Simulation summary

According to PBE, BiPd2I2 (space group R3m) has a volume of 29.7 Å³ per atom.
At the r2SCAN level, Ti₂Al₃ (space group Fdd2) shows a volume of 16.0 Å³ per atom.
Experimentally, HfH2 (I4/mmm) has a volume of 8.77 Å³/atom (diffraction). At the rev-vdW-DF2 level, ε-HfH₂ shows a volume of 8.6 Å³ per atom.
At the r2SCAN level, ScZr3Ni2 (space group Cmmm) shows a volume of 18.4 Å³ per atom.
At the r²SCAN+rVV10 level, SrSiP2 (space group I-42d) shows a volume of 22.7 Å³ per atom.
At the HSE06+D3 level, Ga₂Te₁₁(NH₂)₂ (space group P1) shows a volume of 23.9 Å³ per atom.
At the r²SCAN+rVV10 level, BaCuGa3 (space group I4mm) shows a volume of 20.9 Å³ per atom.
At the r²SCAN+rVV10 level, ZrOF₂·2H₂O (space group Pnnm) shows a volume of 10.2 Å³ per atom.
According to BEEF-vdW, K₃TlO₂ (space group Iba2) has a volume of 24.9 Å³ per atom.
According to r2SCAN, CeCdN₂ (space group R3̄m) has a volume of 18.3 Å³ per atom.
As measured, CaAl2O4 (P21/c) has a volume of 12.73 Å³/atom (diffraction). At the HSE06 level, CaAl₂O₄ (space group P2₁/m) shows a volume of 10.3 Å³ per atom.
According to r2SCAN, LiDyTi₂O₆ (space group Pmn2₁) has a volume of 10.7 Å³ per atom.
According to r²SCAN+rVV10, Ra₂LaI₂Br₅ (space group P2₁/m) has a volume of 36.5 Å³ per atom.
At the r²SCAN+rVV10 level, BaTeI (space group P4/nmm) shows a volume of 38.5 Å³ per atom.
According to PBEsol, Pt6In2B (space group Fm-3m) has a volume of 15.2 Å³ per atom.
According to PBE, NbCrSi (space group P6̄2m) has a volume of 14.1 Å³ per atom.
According to r²SCAN+rVV10, TlInCl₂ (space group P2₁/m) has a volume of 28.9 Å³ per atom.
According to r²SCAN+U+rVV10, Ba₃NiO₄ (space group Immm) has a volume of 17.3 Å³ per atom.
In the lab, KIO3 (P1) shows a volume of 17.78 Å³/atom (diffraction). According to r²SCAN+rVV10, KIO₃ (space group Pna2₁) has a volume of 17.2 Å³ per atom.
According to r2SCAN, Tc₃B₄C (space group P6₃/mmc) has a volume of 9.1 Å³ per atom.
According to r²SCAN+rVV10, LaPt (space group Cmcm) has a volume of 24.9 Å³ per atom.
According to PBEsol, TlBa₂BiO₆ (space group Fm3̄m) has a volume of 15.8 Å³ per atom.
Measurements on Hg3Te2Br2 (I213) find a volume of 31.01 Å³/atom (diffraction). According to r²SCAN+rVV10, Hg3Te2Br2 (space group I213) has a volume of 31.4 Å³ per atom.
Measurements on PbBi2S4 (Pnma) find a volume of 25.19 Å³/atom (diffraction). At the r2SCAN level, PbBi₂S₄ (space group R3̄m) shows a volume of 27.2 Å³ per atom.